Computed values

Q: What does r²SCAN+rVV10 give for orthorhombic HfTiGe2Si2 (F222, #22)?
A: The volume is 16 Å³/atom.

Task: estimate the PBEsol result for L12 NbCo3 (Pm-3m, #221).
Answer: volume 12 Å³/atom

Task: estimate the PBEsol result for CdSnSbBi (R3m).
Answer: volume 36 Å³/atom

Q: What does r2SCAN give for monoclinic GeBiSbTe4 (C2/m, #12)?
A: The volume is 31 Å³/atom.

Task: estimate the PBEsol result for trigonal AuInTe2 (P3m1, #156).
Answer: volume 33 Å³/atom

Task: estimate the PET-OMAD-S+D3(BJ) (machine-learned potential) result for monoclinic LaYGeI2 (P2/m, #10).
Answer: volume 32 Å³/atom

Q: What does GFN1-xTB (tight binding) give for zinc-blende BP (F-43m, #216)?
A: The volume is 12 Å³/atom.
When it is measured, the volume is 11.77 Å³/atom (diffraction).

Task: estimate the EAM (force field) result for AgAl (R-3m).
Answer: volume 17 Å³/atom
In experiments on AgAl (R-3m), the volume is 17.18 Å³/atom (diffraction).

Q: What does PBE+D3(BJ) give for monoclinic ordered Bi2S1.5Se1.5 (C2/m, #12)?
A: The volume is 27 Å³/atom.

Q: What does LDA give for rhombohedral GeSe?
A: The volume is 21 Å³/atom.
As measured, GeSe (Pnma) has a volume of 22.91 Å³/atom (diffraction).

Q: What does PBE give for monoclinic ZrSi2N4 (P2_1/m, #11)?
A: The volume is 13 Å³/atom.

Q: What does PBEsol give for orthorhombic TiIrO4 (Cmmm, #65)?
A: The volume is 11 Å³/atom.

Task: estimate the PET-MAD-S 1.6 (machine-learned potential) result for monoclinic In3Ga3B2N8 (Cm, #8).
Answer: volume 12 Å³/atom

Task: estimate the CHGNet 0.3.0 (machine-learned potential) result for Ge.
Answer: volume 24 Å³/atom
As measured, it has a volume of 22.63 Å³/atom (298 K, diffraction).

Task: estimate the r²SCAN+D3(BJ) result for tolbachite (CuCl2) (C2/m) (remark: doubtful: a missing or small moment may come from starting with too little spin, or none).
Answer: volume 21 Å³/atom
As measured, it has a volume of 21.92 Å³/atom (diffraction).

Q: What does PET-MAD-S 1.6 (machine-learned potential) give for hexagonal AlCu (P-6m2, #187)?
A: The volume is 13 Å³/atom.
In experiments on AlCu (C2/m), the volume is 14.03 Å³/atom (diffraction).